crystal  symmetry  theory  remark  result  experiment
tetragonal FeTiTaO6  P4_2nm, tetragonal  r2SCAN+U  -  band-gap shift per unit pressure 12.6 meV/GPa; calculated band gap volume deformation potential -2.83 eV; calculated aV (lowest direct gap) -2.82 eV; slope of ln(magnetic moment) vs. ln(volume) 0.08; incompressibility K 225 GPa  -
TbNi(SO4)(OH)3  Pnma  r2SCAN+U  4f levels left out; 4f moments left out  band-gap shift per unit pressure -26.3 meV/GPa; calculated band gap volume deformation potential 2.17 eV; calculated aV (lowest direct gap) 2.12 eV; slope of ln(magnetic moment) vs. ln(volume) 0.01; incompressibility K 82.6 GPa  -
Ti3Ni4Bi4  I-42m  r2SCAN  -  band-gap shift per unit pressure 1.9 meV/GPa; calculated band gap volume deformation potential -0.21 eV; calculated aV (lowest direct gap) -1.14 eV; incompressibility K 109 GPa  -
monoclinic C4H8CuN4O8  C2/c, monoclinic  r2SCAN+rVV10  -  band-gap shift per unit pressure 87.6 meV/GPa; calculated band gap volume deformation potential -2.29 eV; calculated aV (lowest direct gap) -2.34 eV; incompressibility K 26.1 GPa  -
tetragonal K3Re2NCl10  I4/mmm, tetragonal  r2SCAN+rVV10  -  band-gap shift per unit pressure -51.8 meV/GPa; calculated band gap volume deformation potential 1.19 eV; calculated aV (lowest direct gap) 1.15 eV; slope of ln(magnetic moment) vs. ln(volume) 0.16; incompressibility K 22.9 GPa  -
MgZnSe2  P-4m2  r2SCAN+rVV10  -  band-gap shift per unit pressure 69.8 meV/GPa; calculated band gap volume deformation potential -4.08 eV; calculated aV (lowest direct gap) -4.08 eV; incompressibility K 58.5 GPa  -
orthorhombic BaEr2Te4  Pnma, orthorhombic  r2SCAN+rVV10  4f levels left out  band-gap shift per unit pressure -72.6 meV/GPa; calculated band gap volume deformation potential 3.33 eV; calculated aV (lowest direct gap) 3.33 eV; incompressibility K 45.8 GPa  -
monoclinic Fe2OF2  C2/c, monoclinic  r2SCAN+U  -  band-gap shift per unit pressure 11.3 meV/GPa; calculated band gap volume deformation potential -1.24 eV; calculated aV (lowest direct gap) -1.11 eV; slope of ln(magnetic moment) vs. ln(volume) 0.08; incompressibility K 110 GPa  -
orthorhombic BaLaAuS3  Pnma, orthorhombic  r2SCAN+rVV10  -  band-gap shift per unit pressure -8.3 meV/GPa; calculated band gap volume deformation potential 0.44 eV; calculated aV (lowest direct gap) 0.44 eV; incompressibility K 52.7 GPa  -
Ba3SrSb2O9  P-3m1  r2SCAN  -  band-gap shift per unit pressure 66.4 meV/GPa; calculated band gap volume deformation potential -7.57 eV; calculated aV (lowest direct gap) -7.23 eV; incompressibility K 114 GPa  -
orthorhombic AgTaO3  Cmcm  r2SCAN  -  band-gap shift per unit pressure -21.2 meV/GPa; calculated band gap volume deformation potential 3.93 eV; calculated aV (lowest direct gap) 3.93 eV; incompressibility K 185 GPa  -
tetragonal FeTaMoO6  P4_2nm, tetragonal  r2SCAN+U  -  band-gap shift per unit pressure -14.4 meV/GPa; calculated band gap volume deformation potential 2.93 eV; calculated aV (lowest direct gap) 2.92 eV; slope of ln(magnetic moment) vs. ln(volume) 0.20; incompressibility K 204 GPa  -
Cs2S2  Immm  r2SCAN+rVV10  -  band-gap shift per unit pressure 23.2 meV/GPa; calculated band gap volume deformation potential -0.32 eV; calculated aV (lowest direct gap) -1.06 eV; incompressibility K 13.9 GPa  -
monoclinic Mn11Fe(PO4)12  Pm, monoclinic  r2SCAN+U  -  band-gap shift per unit pressure -16.5 meV/GPa; calculated band gap volume deformation potential 0.84 eV; slope of ln(magnetic moment) vs. ln(volume) 0.17; incompressibility K 50.5 GPa  -
NaSrAs  P-62m  r2SCAN+rVV10  -  band-gap shift per unit pressure 95.0 meV/GPa; calculated band gap volume deformation potential -3.67 eV; calculated aV (lowest direct gap) -3.67 eV; incompressibility K 38.6 GPa  -
monoclinic Na5GaGe2  P2_1/m, monoclinic  r2SCAN  -  band-gap shift per unit pressure 106 meV/GPa; calculated band gap volume deformation potential -2.26 eV; calculated aV (lowest direct gap) -0.03 eV; incompressibility K 21.4 GPa  -
Dy2O3  P-3m1  r2SCAN  4f levels left out  band-gap shift per unit pressure 12.2 meV/GPa; calculated band gap volume deformation potential -1.86 eV; calculated aV (lowest direct gap) -7.49 eV; incompressibility K 153 GPa  Dy2O3 (Ia-3): bulk modulus 144 GPa (powder, sonic resonance)
rhombohedral Ba2CaCo2O6  R-3m, rhombohedral  r2SCAN+U  -  band-gap shift per unit pressure -15.5 meV/GPa; calculated band gap volume deformation potential 1.06 eV; calculated aV (lowest direct gap) 1.16 eV; slope of ln(magnetic moment) vs. ln(volume) 0.04; incompressibility K 68.4 GPa  -
triclinic SrFe(PO4)2  P-1, triclinic  r2SCAN+U  -  band-gap shift per unit pressure -65.6 meV/GPa; calculated band gap volume deformation potential 2.99 eV; slope of ln(magnetic moment) vs. ln(volume) 0.47; incompressibility K 45.6 GPa  -
trigonal Cu2InCrO4  P-3m1, trigonal  r2SCAN+U  -  band-gap shift per unit pressure 13.7 meV/GPa; calculated band gap volume deformation potential -2.00 eV; calculated aV (lowest direct gap) -3.49 eV; slope of ln(magnetic moment) vs. ln(volume) 0.37; incompressibility K 146 GPa  -
triclinic C12H12CoN2O6V2  P-1, triclinic  r2SCAN+rVV10  -  band-gap shift per unit pressure -27.2 meV/GPa; calculated band gap volume deformation potential 0.42 eV; calculated aV (lowest direct gap) 0.40 eV; slope of ln(magnetic moment) vs. ln(volume) 0.02; incompressibility K 15.4 GPa  -
Pb2CdO2Cl2  C2/m  r2SCAN+rVV10  -  band-gap shift per unit pressure -82.0 meV/GPa; calculated band gap volume deformation potential 2.68 eV; calculated aV (lowest direct gap) 3.15 eV; incompressibility K 32.7 GPa  -
SrTiGeO5  C2/c  r2SCAN  -  band-gap shift per unit pressure 29.7 meV/GPa; calculated band gap volume deformation potential -3.64 eV; incompressibility K 123 GPa  -
tetragonal C10H6Cl6N2Zn  P-4b2, tetragonal  r2SCAN+rVV10  -  band-gap shift per unit pressure -21.7 meV/GPa; calculated band gap volume deformation potential 0.38 eV; calculated aV (lowest direct gap) 0.08 eV; incompressibility K 17.3 GPa  -
CaZnSi3O8  P-1  r2SCAN  -  band-gap shift per unit pressure 41.7 meV/GPa; calculated band gap volume deformation potential -3.34 eV; calculated aV (lowest direct gap) -3.58 eV; incompressibility K 80.1 GPa  -
monoclinic PtInF6  C2/m, monoclinic  r2SCAN+rVV10  -  band-gap shift per unit pressure -9.3 meV/GPa; calculated band gap volume deformation potential 0.34 eV; calculated aV (lowest direct gap) 1.94 eV; slope of ln(magnetic moment) vs. ln(volume) 0.00; incompressibility K 36.5 GPa  -
monoclinic BaCuSbTe3  P2_1/m, monoclinic  r2SCAN+rVV10  -  band-gap shift per unit pressure 54.6 meV/GPa; calculated band gap volume deformation potential -1.97 eV; calculated aV (lowest direct gap) -2.20 eV; incompressibility K 36.1 GPa  -
trigonal Ba3Y2MoO9  P-3m1, trigonal  r2SCAN  -  band-gap shift per unit pressure -1.3 meV/GPa; calculated band gap volume deformation potential 0.17 eV; calculated aV (lowest direct gap) 0.30 eV; incompressibility K 130 GPa  -
monoclinic La2FeN3  C2/c, monoclinic  r2SCAN  -  band-gap shift per unit pressure -17.8 meV/GPa; calculated band gap volume deformation potential 2.15 eV; calculated aV (lowest direct gap) 3.09 eV; slope of ln(magnetic moment) vs. ln(volume) 0.70; incompressibility K 121 GPa  -
monoclinic Ba3AgSi2O8  C2/m, monoclinic  r2SCAN  -  band-gap shift per unit pressure 11.2 meV/GPa; calculated band gap volume deformation potential -0.94 eV; calculated aV (lowest direct gap) -1.03 eV; slope of ln(magnetic moment) vs. ln(volume) -0.03; incompressibility K 84.3 GPa  -
triclinic RuP3  P-1, triclinic  r2SCAN  -  band-gap shift per unit pressure 8.5 meV/GPa; calculated band gap volume deformation potential -1.44 eV; calculated aV (lowest direct gap) -1.92 eV; incompressibility K 169 GPa  -
Ca2(BO3)Cl  P21/c  r2SCAN  -  band-gap shift per unit pressure 76.8 meV/GPa; calculated band gap volume deformation potential -5.16 eV; calculated aV (lowest direct gap) -5.52 eV; incompressibility K 67.2 GPa  -